* GdScS3 in Pnma: r²SCAN calculated smallest direct gap 2.04 eV [expt.: band gap = 2.1 eV (optical band gap)]
* CsGeI3 in R3m, on the r2SCAN+rVV10 structure: QSGW calculated smallest direct gap 1.71 eV [expt.: band gap = 1.6 eV]